First-principles data

crystal	symmetry	case	functional	remark	result	expt.
BaGa2O4 (barium gallate)	P63	-	r2SCANh	-	computed minimum direct energy gap 4.65 eV; computed band gap with SOC 4.64 eV; density ρ 5.18 g/cm³; signed distance to the hull of all other phases (positive above) 6 meV/atom	-
Ni1 Si1 Zr2	P21/m	-	G0W0 from r2SCAN	-	hot-electron lifetime at 2 eV (G0W0) 4.9 fs; electron inelastic mean free path λ at 2 eV in the G0W0 approximation 1.9 nm; electron inelastic mean free path λ at 5 eV in the G0W0 approximation 0.5 nm; quasihole lifetime at 2 eV from one-shot GW 4.1 fs; hole IMFP at 2 eV (G0W0) 0.5 nm	-
La2Ni2Rh	Immm	-	r2SCAN meta-GGA	-	magnetic moment per atom 0.0 μB per atom	-
ordered W0.5Mo0.5C	Pmm2	-	r2SCAN meta-GGA	-	density ρ 12.15 g/cm³; signed distance to the hull of all other phases (positive above) 1 meV/atom; E_coh 7.37 eV/atom; DOS at EF 0.17 per eV per atom	-
Mg2GeO4	Fd-3m	-	r2SCAN0	-	ΔHf -2.6 eV/atom	-
Cd2 Mg1 Te3	Imm2	-	HSE06 hybrid DFT	-	ΔHf -0.7 eV/atom	-
Sr6Nb2O11	P1	(001) surface	r2SCAN meta-GGA	-	surface energy 1.0 J/m2	-
Sc3ZrN3	C2/m	-	r2SCAN meta-GGA	-	volume per atom 13 A^3/atom	-
Ca1 Ga4 O7	C2/c	-	Boltzmann equation in r2SCAN	-	off-diagonal fraction κOD/κL at 300 K (BTE, r2SCAN) 6.76 %; ratio of κL in the most conductive direction to that in the least conductive at 300 K (Boltzmann transport, r²SCAN) 1.59; lattice thermal conductivity along the least conductive direction at 300 K (BTE, r2SCAN) 6.01 W m⁻¹ K⁻¹; average phonon broadening relative to mode frequency at 300 K from the BTE with the r2SCAN functional 1.33 %; average lattice thermal conductivity at 300 K from the Boltzmann transport equation with r2SCAN 7.21 W m⁻¹ K⁻¹	-
Cs1 O6 Te2	R-3m	-	r2SCAN meta-GGA	-	volume per atom 16 A^3/atom	volume 15.51 Å³/atom (110 K, diffraction)
Bi2SeS2	R-3m	-	r2SCAN+rVV10	-	density ρ 6.86 g/cm³; signed distance to the hull of all other phases (positive above) 42 meV/atom; E_coh 3.20 eV/atom	-
10H-SiC	P3m1	(01-11) surface	r2SCAN meta-GGA	may be polar	surface energy 3.4 J/m2	SiC (phase not stated): mean surface energy 2.8 J/m² (ceramic)
Cd4ZnTe5	R3m	-	r2SCAN meta-GGA	-	lattice contribution to the thermal conductivity at 300 K, maximized over direction (Boltzmann equation, r2SCAN functional) 3.88 W m⁻¹ K⁻¹	-
Sc2Fe3Si	P63/mmc	(0001) surface	r2SCAN meta-GGA	-	surface energy 2.2 J/m2	-
Os1 Sb1 Te1	P21/c	-	AMSET without the carriers' screening of phonons (r2SCAN's bands fitted to HSE06's, with spin-orbit coupling)	-	Fröhlich scattering fraction for electrons in the impurity-free crystal at 300 K 83 %; AMSET n-type PF_best/PF_worst at 300 K and the optimal doping for the best axis 2.0; (S²σ)_max along the best-performing axis (n-type, T = 300 K, AMSET) 8.5 μW/(cm K²); n-type electrical conductivity from AMSET at a carrier density of 10¹⁹ cm⁻³ and T = 300 K 28 S/cm; electron mobility at n = 10¹⁹ cm⁻³ and 300 K (AMSET) 17 cm²/Vs	-
K2 S2 Se1	Cmc21	-	r2SCAN+rVV10	-	static dielectric constant κ 8	-
Mo1 O3 Y1	Pnma	temperature: 300	HSE06 hybrid DFT	without scattering by spins	maximum directional lattice thermal conductivity κ_lat at T = 300 K (BTE with HSE06 force constants) 3.11 W m⁻¹ K⁻¹; directionally averaged lattice thermal conductivity κL of the isotopically pure crystal at 300 K from the HSE06 phonon BTE 2.48 W m⁻¹ K⁻¹; a-axis lattice thermal conductivity at 300 K (BTE, HSE06) 3.11 W m⁻¹ K⁻¹; HSE06 phonon thermal conductivity in the b direction at 300 K from Boltzmann transport theory 2.20 W m⁻¹ K⁻¹; κL along c at 300 K (HSE06, phonon BTE) 2.08 W m⁻¹ K⁻¹	-
Au4 Y3 Zn2(131) surface	Amm2	-	r2SCAN+rVV10	-	surface energy 1.3 J/m2	-
Hg2 Mg1 Te3	Cc	-	MPB, on r2SCAN+rVV10 with the gap of HSE06	-	shortest wavelength with anomalous dispersion in a waveguide 1450 nm	-
Sc4Bi3Se	Cmmm	-	r2SCAN meta-GGA	-	ΔHf -1.1 eV/atom	-
pseudowollastonite-type strontium germanate	C2/c	-	r2SCAN with independent particles and HSE06's gap, at long wavelengths	-	static birefringence Δn (IPA) 0.072; long-wavelength refractive index (IPA) 1.68	-
Y2GaS	Cmcm	temperature: 300, grain: 1	r2SCAN+rVV10	without scattering by electrons; metallic, and in good metals electrons carry most of the heat; the lattice part leaves out scattering by electrons, so may be too high	lattice contribution to the thermal conductivity at 300 K, maximized over direction (Boltzmann equation, r2SCAN functional) 16.52 W m⁻¹ K⁻¹; average lattice thermal conductivity κL at 300 K without isotope scattering (Boltzmann transport equation, r2SCAN) 12.44 W m⁻¹ K⁻¹; a-axis lattice thermal conductivity at 300 K (r2SCAN, phonon BTE) 13.52 W m⁻¹ K⁻¹; lattice contribution to the thermal conductivity along b at 300 K (Boltzmann transport, r2SCAN meta-GGA) 6.68 W m⁻¹ K⁻¹; c-axis lattice thermal conductivity at 300 K from the Boltzmann transport equation with r2SCAN 16.52 W m⁻¹ K⁻¹	-
Pr3Rh7Pd2	R-3m	(11-26) surface	r2SCAN meta-GGA	-	surface energy 1.8 J/m2	-
Hg2ZnS3	Cmc21	-	HSE06 hybrid DFT	-	ΔHf -0.5 eV/atom	-
Sr3Zn2Ga3	Cmcm	-	r2SCAN, with independent particles	-	imaginary part of the film's refractive index at 365 nm 2.67; film refractive index at 365 nm 1.91	-
ScHfN2	I41/amd	spin-orbit: if heavy	the Boltzmann equation for a metal (on r2SCAN's electron-phonon coupling, with PBEsol's spin-orbit correction)	-	phonon contribution to the electrical resistivity at 300 K at the r2SCAN level, with any spin-orbit coupling (SOC) correction included 11.33 micro-ohm cm; ρph(300 K) along the best-conducting direction (r2SCAN, SOC-corrected where applicable) 10.73 micro-ohm cm; resistivity anisotropy ρ_max/ρ_min (r2SCAN, with any spin-orbit correction) 1.19; electronic mean free path ℓ at T = 300 K from r²SCAN, with any spin–orbit coupling correction included 9.6 nm; Drude relaxation time at 300 K (r2SCAN, with any spin-orbit correction) 9.5 fs; r2SCAN resistivity of a square wire of width 8 nm at 300 K, including any spin-orbit correction 19.9 micro-ohm cm	-
Bi2 Sn2 Te5	P-3m1	-	HSE06 hybrid DFT	-	computed band gap 0.8 eV	-
CaHgSn2P4	I-4	-	r2SCAN+rVV10	-	ΔHf -0.3 eV/atom	-
Au1 O1 Sc3(001) surface	I4/mcm	-	r2SCAN meta-GGA	-	surface energy 1.6 J/m2	-
Al5 Fe1 Ni1	Cmcm	-	r2SCAN meta-GGA	-	resistivity ρ at 300 K 31 micro-ohm cm	-
Bi17 O34 W3	P1	-	r2SCAN+U+rVV10	the magnetic order is undecided	magnetic moment per atom 0.0 μB per atom	-
TmCuTe2	P3m1	temperature: 300, mass of: Cu, mass: 107.9	Boltzmann equation in the hybrid HSE06, with Cu's mass set to 107.9	-	wave-like tunneling fraction of κL at 300 K from the HSE06 Boltzmann transport equation with one element's atomic mass altered 3.69 %; 4ph share of the total scattering rate of heat-carrying phonons at 300 K (HSE06 phonon BTE, mass substitution on one element) 12.6 %; 50% heat accumulation mean free path Λ50 at 300 K from the Boltzmann transport equation (HSE06, mass substitution on one element) 63.2 nm; κL along a at 300 K (HSE06 BTE, one element's mass changed) 2.49 W m⁻¹ K⁻¹; lattice thermal conductivity along the b axis at 300 K from the Boltzmann transport equation in HSE06 with the atomic mass of one element changed 2.49 W m⁻¹ K⁻¹; κph parallel to c at 300 K from the Peierls–Boltzmann equation at the HSE06 level, with one element assigned a different mass 1.93 W m⁻¹ K⁻¹	-